Experimentally, CoSO4 (Pnma) has a volume of 11.45 Å³/atom (diffraction). When CoSO4 (Cmcm) is calculated with r2SCAN+U, the volume is 11.2 Å³ per atom.
When CsP2N3F2 (P31m) is calculated with r²SCAN, the magnetic moment is 0.00 μB per atom.
When the barium strontium copper oxide Ba3SrCuO5 (Cmcm) is calculated with r²SCAN, the largest atomic moment is 0.49 μB.
When LuBi2O4Cl (P4/mmm) is calculated with r2SCAN+rVV10, the magnetic moment is 0.00 μB per atom.
When Rb2CaCl4 (I4/mmm) is calculated with r2SCAN+rVV10, the magnetic moment is 0.00 μB per atom.
We ran r2SCAN+rVV10 on the silver iodide AgI (P63/mmc) and found that its magnetic moment is 0.00 μB per atom.
When the vanadium chromium arsenide VCrAs2 (P4/mmm) is calculated with r²SCAN, the magnetic moment is 1.25 μB per atom.
We ran r²SCAN on Cu2NiO3 (C2) and found that its magnetic moment is 0.00 μB per atom.
When the gadolinium manganese germanide GdMnGe (Pnma) is calculated with r²SCAN, the formation energy is -0.66 eV per atom.
We ran r2SCAN+U on the francium titanium fluoride FrTi2F6 (C2/c) and found that its volume is 17.1 Å³ per atom.
We ran r²SCAN on the palladium beryllium arsenide PdBeAs (F-43m) and found that its density is 6.87 g/cm³, its cohesive energy is 3.75 eV/atom and its states at Fermi level is 0.39 per eV per atom.
We ran r²SCAN on half-Heusler LiMgBi and found that its formation energy is -0.36 eV per atom.
When ZrNiAs (P-62m) is calculated with r²SCAN, the shear modulus is 68 GPa and the Young's modulus is 178 GPa.
We ran r²SCAN on SrCa2BiN (P4/mmm) and found that its density is 5.17 g/cm³, its energy above competing phases is 20 meV/atom and its cohesive energy is 3.75 eV/atom.
When the barium copper oxide BaCuO2 (Cmcm) is calculated with r²SCAN, the formation energy is -1.84 eV per atom.
When Sc2RhPb (Fm-3m) is calculated with GGA-PBEsol, the density is 8.49 g/cm³ and the states at Fermi level is 0.76 per eV per atom.